CsAg (P-43m, #215)
functional: PBE
volume per atom: 51.0 Å³/atom

KFeO2 (P3221)
functional: r2SCAN linear response, Monte Carlo
linear-response Néel temperature T_N: 1045 K
expt.: KFeO2 (Pbca): Néel temperature 1000 K (roughly, by neutron diffraction, on a powder)

Li2MnFeO4 (P-421m, #113)
functional: r2SCAN+U
volume per atom: 9.1 Å³/atom

La2SCl2 (R-3m)
functional: r2SCAN+rVV10
volume per atom: 27.8 Å³/atom

A15 V3Au (Pm-3n, #223)
functional: PBEsol
volume per atom: 13.9 Å³/atom
expt.: V3Au (Pm-3m): volume 15.57 Å³/atom (diffraction)

Na2Pt2In (P-3m1)
functional: r²SCAN
volume per atom: 21.5 Å³/atom

BiNbO4 (Cmc21, #36)
functional: r2SCAN+rVV10
density: 7.44 g/cm³
decomposition energy (negative if stable): 23 meV atom⁻¹
E_coh: 5.78 eV per atom
expt.: BiNbO4 (phase not stated): density 7.297 g/cm³ (from XRD lattice parameters)

MnFe2TcO6 (Pc, #7), transition: Néel
functional: r2SCAN linear response, Monte Carlo
linear-response Néel temperature T_N: 714 K

NH5P2 (C2/c, #15)
functional: r2SCAN+D4
density: 1.43 g/cm³

CrFeGe3 (P-4c2, #116)
functional: r²SCAN
density: 7.37 g/cm³
decomposition energy (negative if stable): 183 meV atom⁻¹
E_coh: 3.80 eV per atom
total density of states (TDOS) at E_F: 0.20 per eV per atom

Sr6Sn2NF (Fm-3m, #225)
functional: PBE
magnetic moment per atom: 0.00 μB/atom

LiFeS2 (R3m)
functional: r²SCAN
magnetic moment per atom: 0.00 μB/atom

BaLa2O4 (R-3m)
functional: r²SCAN
E_f: -3.42 eV per atom

Si2O3(OH)2 (Ccc2, #37)
functional: r²SCAN
magnetic moment per atom: 0.00 μB/atom

Ni4TiGeO8 (F-43m, #216)
functional: r2SCAN+U
maximum magnetic moment on an individual atom: 1.69 Bohr magnetons
volume magnetization μ_0M: 0.00 T
energy gain of the FM state over the most stable alternative spin configuration: -2 meV per magnetic atom

Bi3IrS3 (R3)
functional: vdW-DF3-opt2
volume per atom: 24.5 Å³/atom